{"compound": "CaZrPd4Bi2", "space_group": "R-3m", "system": "at 2 GPa", "method": "PET-OMat-S (machine-learned potential)", "volume [Å³ per atom]": 20.3}
{"compound": "SnReSe4", "space_group": "P3m1", "method": "LDA", "net magnetic moment [μB per atom]": 0.12}
{"compound": "PtBi4", "space_group": "P4/nbm", "method": "r²SCAN", "remark": "doubtful", "density of states at the Fermi level [states/eV per atom]": 0.435}
{"compound": "MgZn6O7", "space_group": "C2/m", "method": "PBE", "theoretical band gap [eV]": 1.30}
{"compound": "MnS2", "space_group": "Pnnm", "system": "+1.5% biaxial strain in the (001) plane", "method": "PBE", "lattice constant a [Å]": 4.751, "lattice constant b [Å]": 5.646, "lattice constant c [Å]": 3.243, "density [g/cm³]": 4.545, "mean distance to the nearest neighbour [Å]": 2.278, "shortest distance from S to its first shell of neighbours [Å]": 2.278, "observed": "unstrained MnS2 (pyrite type (C2), Pa-3): density 3.465 g/cm³"}
{"compound": "Ag2CuIn", "space_group": "P3m1", "system": "+6.75% shear strain between [11-20] and [0001]", "method": "PBEsol", "density of states within about 0.2 eV of the Fermi level [states/eV per atom]": 0.276, "mean Fermi velocity [10⁵ m/s]": 10.01, "energy relative to the unstrained cell [meV/atom]": 7.681, "shear stress [GPa]": 1.870}
{"compound": "Pd2HgMgO4", "space_group": "C2/m", "method": "MACE-MPA-0 (machine-learned potential)", "bulk modulus [GPa]": 92}
{"compound": "TiNbAlC", "space_group": "P-3m1", "system": "+3.6% uniaxial strain along [0001]", "method": "SCAN", "density of states within about 0.2 eV of the Fermi level [states/eV per atom]": 0.284}
{"compound": "SrPbHf2O6", "space_group": "Pmm2", "system": "+1.5% biaxial strain in the (001) plane", "method": "PBE", "longest distance from Sr to its first shell of neighbours [Å]": 3.127, "strain normal to the (001) plane [%]": -0.964}
{"compound": "L10 NiPt", "system": "spins ferromagnetic", "method": "PBEsol", "net magnetic moment [μB per atom]": 0.50, "observed": "Ni0.5Pt0.5 (alloy, Fm-3m): saturation moment per atom 0.22 μB (average moment per atom)"}
{"compound": "α-cristobalite SiO2", "method": "r2SCANh", "theoretical band gap [eV]": 7.15, "observed": "SiO2 (quartz, P3121): band gap 9.0 eV (approximate)"}
{"compound": "TaNb3S8", "space_group": "P2/m", "method": "PBE", "density of states within about 0.4 eV of the Fermi level [states/eV per atom]": 0.558}
{"compound": "GaAl3N4", "space_group": "P1", "system": "Cm order with 42% unlike pairs", "method": "r²SCAN", "density [g/cm³]": 4.029, "mean distance to the nearest neighbour [Å]": 1.894}
{"compound": "GdGa2AlO6", "space_group": "Cm", "method": "PBE", "density [g/cm³]": 5.649, "mean distance to the nearest neighbour [Å]": 1.889, "lattice constant a [Å]": 12.88, "lattice constant b [Å]": 3.224, "lattice constant c [Å]": 6.077, "β of the conventional cell [°]": 102.1}
{"compound": "BVO4", "space_group": "I-4", "system": "+1.6% uniaxial strain along [110]", "method": "PBE", "theoretical band gap [eV]": 2.86}
{"compound": "B2PN", "space_group": "P-4m2", "system": "-2.4% biaxial strain in the (001) plane", "method": "PBE+D3", "volume [Å³ per atom]": 8.3}
{"compound": "WMo3S4Se4", "space_group": "P3m1", "system": "-3% uniaxial strain along [11-20]", "method": "GFN1-xTB (tight binding)", "remark": "doubtful: it relaxed to a cell whose proportions differ from the given one's by over 8%", "energy relative to the unstrained cell [meV/atom]": 8.176, "uniaxial stress, positive in tension [GPa]": -4.885}
{"compound": "Ag3AsSe3", "space_group": "R3c", "system": "-1% biaxial strain in the (0001) plane", "method": "HSE06@PBE", "theoretical band gap [eV]": 1.44}
{"compound": "W3Mo", "space_group": "P2/m", "method": "PBE", "shortest distance from W to its first shell of neighbours [Å]": 2.746, "longest distance from W to its first shell of neighbours [Å]": 2.760}
{"compound": "Cr5Pd15C", "space_group": "P4/mmm", "method": "PBE", "volume [Å³ per atom]": 14.8}
{"compound": "SrCdO2", "space_group": "R-3m", "method": "PBE", "volume [Å³ per atom]": 15.6}
{"compound": "BaSrHf2O6", "space_group": "P4/mmm", "system": "+1.6% uniaxial strain along [100]", "method": "CHGNet 0.3.0+D3(BJ) (machine-learned potential)", "volume [Å³ per atom]": 14.4}
{"compound": "BaCr2As2", "space_group": "I4/mmm", "method": "PBE", "remark": "not the ground state", "density of states within about 0.2 eV of the Fermi level [states/eV per atom]": 0.726, "spin polarisation near the Fermi level [%]": -26.00, "largest spin moment on one atom [μB]": 2.328, "observed": "ordered moment 1.88 μB (ThCr2Si2 type tetragonal, for Cr, 2 K, powder neutron diffraction)"}
{"compound": "Ge5Si3", "space_group": "P3m1", "system": "-0.8% uniaxial strain along [1-100]", "method": "PBEsol", "lattice constant a [Å]": 3.922, "lattice constant c [Å]": 25.90, "density [g/cm³]": 4.285, "mean distance to the nearest neighbour [Å]": 2.401, "shortest distance from Ge to its first shell of neighbours [Å]": 2.394, "longest distance from Ge to its first shell of neighbours [Å]": 2.472}